Calculated properties

When PtNi2Si4 in R-3m is calculated with SCAN+rVV10 (remark: doubtful: it includes the strain energy of another functional's geometry), the E_f is -0.5 eV/atom.
When neutral Oᵢ in zirconium aluminum nitride Zr₄AlN₂ in #63 (28-atom host supercell) is calculated with DFT (r2SCAN), the DOS near EF (about ±0.4 eV) is 0.366 states/eV per atom.
As measured, Cs2CeCl6 (P-3m1) has a = 7.476, c = 6.039 Å (diffraction). When Cs2CeCl6 in P-3m1 is calculated with hybrid DFT (HSE06), the unit-cell parameter a is 7.610 Å, the c lattice constant is 6.216 Å, the crystal density is 3.295 g/cm3, the ⟨dNN⟩ is 2.876 Å and the shortest interatomic distance is 2.609 Å.
We ran r2SCAN+D3(BJ)-ATM on a neutral Ba vacancy in Ba2Pt6GaGe in R-3m (30-atom cell) and found that its DOS near EF (about ±0.4 eV) is 0.333 states/eV per atom.
We ran DFT-PBEsol on the (010) surface of Mn-Fe-Co compound MnFe₂Co₃ in #65 (8.0 Å thick film) and found that its total magnetic moment per atom is 2.2 μ_B/atom.
When the (101) surface of Cu2CoBr4 in I-42m (9.9 Å film) is calculated with hybrid DFT (HSE06), the ⟨dNN⟩ is 2.402 Å, the film thickness (nucleus to nucleus) is 8.998 Å and the shortest interatomic distance is 2.354 Å.
When the (100) surface of tantalum niobium silicide Ta₂NbSi₂ in #127 (13.4 Å thick film) is calculated with DFT (r2SCAN), the workfunction is 4.4 eV.
When the (112̄0) surface of Ba-Ni-Cu compound BaNiCu₂ in #160 (8.3 Å thick film) is calculated with MS0, the workfunction is 2.7 eV.
When the strontium iron nitride Sr₃FeN₃ in #176 is calculated with hybrid DFT (HSE06), the DOS near EF (about ±0.4 eV) is 0.158 states/eV per atom and the maximum local spin moment is 2.054 μ_B.
We ran TM on a ZnMg₂S₂Se(100) slab in #36 (11.9 Å thick film) (remark: doubtful: it includes the strain energy of another functional's geometry) and found that its E_surf is 0.6 J/m².
When the titanium vanadium molybdenum nitride Ti₂VMo₅N₄ in #25 is calculated with DFT-PBEsol, the DOS near EF (about ±0.4 eV) is 0.564 states/eV per atom.
When the (11-20) surface of BeCdHgS3 in P3m1 (7.8 Å film) is calculated with hybrid DFT (HSE06), the E_surf is 0.1 J/m².
We ran hybrid DFT (HSE06) on a Nb₂Hf₂CN₃(110) slab in #10 (13.3 Å thick film) (remark: doubtful: it includes the strain energy of another functional's geometry) and found that its E_surf is 2.1 J/m².
We ran vdW-DF-cx on neutral V_S (next to 4 Zn) in ordered Cd₀.₂Zn₀.₈S₀.₄Te₀.₆ in #8 (30-atom host supercell) and found that its calculated largest eigenvalue gap in the neighborhood of the Fermi level is 1.005 eV and its calculated energy gap between occupied and unoccupied states is 1.005 eV.
When a neodymium dioxide(010) slab in #12 (6.0 Å thick film) is calculated with DFT (r2SCAN), the E_surf is 1.0 J/m².
When an ordered Na₀.₅Li₀.₅BeP(112̄0) slab in #164 (3.6 Å thick film) is calculated with DFT-PBEsol, the ionization energy is 4.2 eV.
We ran DFT (r2SCAN) on a Ti₆CO₂(001) slab in #58 (4.4 Å thick film) and found that its DOS near EF (about ±0.2 eV) is 0.765 states/eV per atom.
When Sc3Sn5 in P-62m is calculated with PET-OMAD-S (machine-learned potential), the atomic volume is 23 Å^3/atom.
We ran AM05 on the Pt-Cu compound Pt₈Cu in #139 and found that its DOS near EF (about ±0.4 eV) is 1.358 states/eV per atom.
We ran hybrid DFT (HSE06) on neutral V_La in magnesium lanthanum palladium arsenide MgLa₂Pd₃As₄ in #115 (40-atom host supercell) and found that its DOS near EF (about ±0.4 eV) is 0.297 states/eV per atom.
When the uranium copper arsenide U₂Cu₄As₅ in #139 is calculated with DFT-PBEsol, the atomic volume is 17 Å^3/atom.
When a (100)-oriented film of Ni-In-Sn compound Ni₂InSn₂ (~9 Å thick ({100} of the parent tetragonal lattice), outermost Sn replaced by Si) is calculated with DFT-PBEsol, the ⟨dNN⟩ is 2.450 Å, the distance between the outermost atomic planes is 7.091 Å and the minimum distance d_min from a substitution site to any atom in the rest of the slab is 2.301 Å.
When the (101) surface of Mn-Au-Ag compound MnAu₄Ag in #123 (6.3 Å thick film) is calculated with hybrid DFT (HSE06) (remark: not the ground state; doubtful: it includes the strain energy of another functional's geometry), the E_surf is 1.1 J/m².
When N_O in molybdenum trichloride oxide in #5 (1-in-6 replacement) is calculated with HISS (remark: doubtful), the calculated largest eigenvalue gap in the neighborhood of the Fermi level is 2.276 eV.
When a (101̄0)-oriented film of Sr-La-Cu compound SrLa₂Cu₆ (film thickness ca. 13 Å, Miller–Bravais indices {11-20} in the underlying hexagonal lattice) is calculated with WC, the workfunction is 3.0 eV.
When Ge_As in Ba₂CdAsBi in #36 (1-in-6 replacement) is calculated with HSE12, the calculated largest eigenvalue gap in the neighborhood of the Fermi level is 0.334 eV, the calculated energy gap between occupied and unoccupied states is 0.334 eV, the total spin magnetic moment of the cell is 1 μ_B and the maximum local spin moment is 0.234 μ_B.
We ran r2SCAN+SOC on neutral La_Y in YLaSbO₂ in #107 (25-atom host supercell) and found that its DOS near EF (about ±0.4 eV) is 0.161 states/eV per atom.
When neutral V_Ta in Ta-Mo compound TaMo₂ in #164 (36-atom simulation cell, Mo-rich chemical potentials) is calculated with hybrid DFT (HSE06) (remark: doubtful: it includes the strain energy of another functional's geometry), the formation energy is 4.7 eV.
When Sn_Ti in AlTi₂C MAX phase (1-in-16 replacement) is calculated with DFT (LDA) (remark: doubtful: it includes the strain energy of another functional's geometry), the ΔE_sub is 3.6 eV.
We ran DFT-PBEsol on C14 V₂Ta and found that its E_f is -0.1 eV/atom.
We ran HISS+SOC on a (001) film of Nb8Pd (about 14 Å thick ({110} on the underlying cubic axes)) and found that its DOS near EF (about ±0.2 eV) is 0.821 states/eV per atom.
When SnGe2Si3N8 in Imm2 is calculated with vdW-DF-cx, the calculated largest eigenvalue gap in the neighborhood of the Fermi level is 2.276 eV and the calculated energy gap between occupied and unoccupied states is 2.276 eV.